DFT results

| compound | space group | system | observed | method | remark | result |
|---|---|---|---|---|---|---|
| WPt6Al6 | Cm | -3% biaxial strain in the (001) plane | - | DFT (PBEsol) | doubtful | c 6.708 Å; shortest W–neighbor distance in the first coordination shell 2.658 Å |
| HgBa2Ca2Cu3O8 | P4/mmm | +1.6% uniaxial strain along [100] | unstrained HgBa2Ca2Cu3O8 (Hg-1223, P4/mmm): a = 3.85, c = 15.95 Å (nominal formula, 6% occupied extra oxygen site) | DFT (PBEsol) | - | c 15.84 Å; crystal density 6.173 g cm⁻³; mean nearest-neighbour distance 2.095 Å; shortest Ca–neighbor distance in the first coordination shell 2.449 Å; longest Ca bond length in the first coordination shell 2.506 Å; mean lateral strain ε_lat -0.475 % |
| Bi1 Ce2 O2 | I4/mmm, No. 139 | +3% biaxial strain in the (100) plane | unstrained Bi1 Ce2 O2 (ThCr2Si2-type, I4/mmm): a = 4.037, c = 13.746 Å (powder, diffraction) | DFT (PBEsol) | - | c 13.15 Å; crystal density 8.276 g cm⁻³; mean nearest-neighbour distance 2.537 Å; shortest O–neighbor distance in the first coordination shell 2.293 Å; longest O bond length in the first coordination shell 2.360 Å; strain along the (100) plane normal -2.228 % |
| Li1 Pt1 | P-6m2, No. 187 | - | a = 2.728, c = 4.226 Å (diffraction) | DFT (PBEsol) | doubtful | c 4.215 Å |
| AgCuAl3 | R3m | - | - | DFT (PBE) | doubtful | c 33.15 Å |
| Hf1 O6 Pb2 Ti1 | I4/m, No. 87 | -3% uniaxial strain along [100] | - | DFT (PBE) | - | c 8.233 Å; crystal density 9.315 g cm⁻³; mean nearest-neighbour distance 2.119 Å; shortest Pb–neighbor distance in the first coordination shell 2.626 Å; longest Pb bond length in the first coordination shell 3.127 Å; mean lateral strain ε_lat 0.899 % |
| Mg2 N4 Si1 Sn1 | I-4, No. 82 | +1.5% biaxial strain in the (100) plane | - | DFT (PBE) | - | c 9.023 Å; crystal density 4.125 g cm⁻³; mean nearest-neighbour distance 1.904 Å; shortest Si–neighbor distance in the first coordination shell 1.781 Å; longest Si bond length in the first coordination shell 1.782 Å; strain along the (100) plane normal -1.546 % |
| AuAlO2 | P3m1 | - | - | DFT (r2SCAN) | doubtful | c 6.729 Å; avg. NN distance at the Au site (4 neighbors) 2.475 Å |